DFT results

1. InN3Sc2 (P4/mmm), under uniaxial strain of +4.5% in the [001] direction, other dimensions fixed: MACE-MPA-0 (machine-learned potential) (remark: without LO-TO splitting) maximum zone-center phonon frequency (no LO-TO splitting) 510 1/cm
2. TaVCrC (P-3m1), at 12 GPa: GGA-PBE density of states within about 0.2 eV of the Fermi energy 0.653 states/eV per atom
3. Fe4Ni3Pt (P4/mmm): EAM (force field) incompressibility 154 GPa
4. MnFeCo2Ni4 (Pmm2): optB86b-vdW density of states within about 0.2 eV of the Fermi energy 0.987 states/eV per atom, electron spin polarization in an energy window around E_F -9.02 %, maximum local spin moment 2.970 Bohr magnetons
5. indium monotelluride, isolated sheet: HSE06@PBE computed E_gap 2.28 eV
6. MoNbS8W2 (P3m1), under 4 GPa: r2SCAN+rVV10 density of states within about 0.4 eV of the Fermi energy 0.181 states/eV per atom
7. Ba3Fe2O5Se (P4/mmm): GGA-PBEsol formation enthalpy -2.00 eV/atom
8. NaAuO2 (P-3m1): MACE-MPA-0 (machine-learned potential) volume 13.6 A^3/atom
9. AsGa2P (R3m): RPBE volume 23.5 A^3/atom
10. fluorite-type cobalt disilicide (Fm-3m), (001)-plane biaxial strain: +2.4%: r²SCAN lowest zone-center optical phonon frequency (negative if imaginary) 307.1 1/cm
11. HfN2Ti (R3m): PET-MAD-S 1.6 (machine-learned potential) shear modulus (VRH average) 76.75 GPa, Young's modulus (Voigt–Reuss–Hill average) 202.6 GPa, elastic tensor component C11 296.5 GPa, elastic tensor component C12 145.3 GPa, elastic tensor component C13 122.1 GPa, elastic tensor component C33 311.7 GPa
12. CaCdO2 (P4/mmm): MACE-MPA-0 (machine-learned potential) volume 13.8 A^3/atom
13. In3N6Sc2Y (Cm): PET-OMat-S (machine-learned potential) volume 12.8 A^3/atom
14. ZrNbSi2 (Pmmm): SCAN density of states within about 0.2 eV of the Fermi energy 0.516 states/eV per atom, avg. Fermi velocity v_F 5.639 10⁵ m/s
15. BiNiY (F-43m), at the lattice parameters of YPtBi: HSE maximum local spin moment 0.000 Bohr magnetons
16. Cu3O4Pb (Cm): LDA+U density of states within about 0.2 eV of the Fermi energy 0.295 states/eV per atom
17. h-boron nitride, (0001)-plane biaxial strain: -2%: GW (G0W0 from PBE) computed E_gap 5.33 eV; vs experimental value: unstrained BN (hexagonal, P63/mmc): band gap 6.5 eV (approximate)
18. CsI (Fm-3m), +3% biaxial strain in the (001) plane, other dimensions held: MACE-MPA-0 (machine-learned potential) lowest zone-center optical phonon frequency (negative if imaginary) 50.45 1/cm
19. Cs4CdNi3F12 (R-3m), +2.4% biaxial strain in the (0001) plane: r²SCAN maximum local spin moment 1.750 Bohr magnetons, E_strained − E_unstrained 4.600 meV per atom, ⟨σ_∥⟩ (tension positive) 2.067 GPa
20. CoMnNi3Pt3 (P-4m2): WC computed E_gap 0.00 eV
21. Ga2S2Te (I41md): GGA-PBEsol a-axis lattice constant 7.057 Å, lattice parameter c 10.09 Å, ρ_calc 4.378 g/cm³, average distance from each atom to its closest neighbor 2.344 Å, minimum distance from S to its nearest neighbors 2.289 Å, maximum distance from S to its first-shell neighbors 2.341 Å
22. alpha-lithium nitride: GGA-PBEsol (remark: doubtful) average electronic part of the relative permittivity 5.977
23. rhombohedral indium sesquioxide, (0001)-plane biaxial strain: +1.5%: GGA-PBEsol out-of-plane strain ε_⊥ for the (0001) orientation -1.587 %
24. Ba2FeWO6 (I4/mmm): PBE+U volume 14.1 A^3/atom; vs experimental value: volume 13.38 Å³/atom (diffraction)
25. Br4NiSn, isolated sheet: GGA-PBEsol (remark: doubtful) net magnetization 0.33 Bohr magnetons per atom
26. tetragonal ruthenium sesquisilicide, -1.5% strain applied along the [001] axis: HSE06@PBE computed E_gap 0.78 eV; vs experimental value: unstrained Ru2Si3 (high-temperature, P-4c2): band gap 0.44 eV (thermal gap)
27. InGaAlP3 (Imm2), +3% biaxial strain in the (001) plane, other dimensions held: GFN1-xTB (tight binding) E_strained − E_unstrained 19.14 meV per atom, ⟨σ_∥⟩ (tension positive) 4.124 GPa
28. In2N6Sc3Y (Cm), -1.5% strain applied along the [100] axis: MACE-MPA-0 (machine-learned potential) volume 12.4 A^3/atom
29. BaN8Si4Sr3 (Cm), (001)-plane biaxial strain: +1.5%: GGA-PBEsol a-axis lattice constant 11.26 Å, b-axis lattice constant 5.611 Å, lattice parameter c 7.261 Å, ρ_calc 4.521 g/cm³, average distance from each atom to its closest neighbor 1.956 Å, minimum distance from Sr to its nearest neighbors 2.575 Å
30. copper thiochromite (C2/m): GGA-PBEsol (remark: not the ground state) net magnetization 0.30 Bohr magnetons per atom; vs experimental value: CuCr2S4 (spinel, Fd-3m): saturation moment per atom 0.71 μB
31. BiSbSeTe2 (Cm): r2SCAN+D3(BJ) a-axis lattice constant 20.50 Å, b-axis lattice constant 4.254 Å, lattice parameter c 7.363 Å, ρ_calc 6.931 g/cm³, average distance from each atom to its closest neighbor 2.971 Å, β (conventional cell) 97.17 °
32. Heusler AgAuZn2, +2.4% (001) biaxial strain, out-of-plane dimension fixed: GGA-PBE (remark: without LO-TO splitting) maximum zone-center phonon frequency (no LO-TO splitting) 144 1/cm